First-principles data

Q: What does r²SCAN give for ordered Sr0.5Ca0.5HfO3 in Fm-3m?
A: The V/N is 13.8 Å3/atom.

Q: What does r²SCAN give for ZrSi2-type Ge2Ti?
A: The V/N is 16.1 Å3/atom.
In the lab, Ge2Ti (Fddd) shows a volume of 15.97 Å³/atom (diffraction).

Task: estimate the GGA-PBE result for Mg8Se2Te3S3 in Pm.
Answer: average distance from the Mg site to its 4 nearest neighbors 2.632 Å

Q: What does PBEsol+D3 give for ordered InP0.75As0.25 in Amm2?
A: The computed smallest valence-to-conduction band gap at the same k-point is 0.231 eV.

Q: What does PET-OMAD-S (machine-learned potential) give for NbO6Sr2Ti in P4/mmm ((100) plane strained biaxially by +4.5%)?
A: The ΔE vs. the undeformed cell is 53.71 meV/atom and the ⟨σ_∥⟩ (tension positive) is 14.08 GPa.

Task: estimate the PET-OMat-S+D3(BJ) (machine-learned potential) result for IIn in Cmcm (-0.8% [010] uniaxial strain).
Answer: V/N 35.6 Å3/atom
Experiment gives unstrained IIn (Cmcm) a volume of 37.20 Å³/atom (diffraction).

Q: What does GGA-PBE give for anatase TiO2 in I41/amd (-2.4% biaxial strain in the (001) plane)?
A: The strain component in the direction normal to (001) is 3.865 %.

Task: estimate the SevenNet-0 (machine-learned potential) result for FeInO3 in R-3c.
Answer: lowest optical phonon frequency at Γ (imaginary shown as negative) -152.1 1/cm

Q: What does GGA-PBE give for ordered Sn0.25Ge0.25Si0.5Se2 in P3?
A: The E_f is -0.10 eV per atom.

Q: What does HSE06@PBE give for HfO3Sr in Imma (+3% (001) biaxial strain, out-of-plane dimension fixed)?
A: The computed VBM–CBM gap is 5.60 eV.
In the lab, unstrained HfO3Sr (cubic perovskite, Pm-3m) shows a band gap of 6.1 eV.

Q: What does MACE-MPA-0+D3(BJ) (machine-learned potential) give for ordered Mg0.5Zn0.5In2O4 in F-43m?
A: The V/N is 12.9 Å3/atom.

Q: What does GGA-PBE give for CoF4Mn in Cmm2 (+1.6% [010] uniaxial strain)?
A: The magnetic moment per atom is 0.00 μ_B/atom.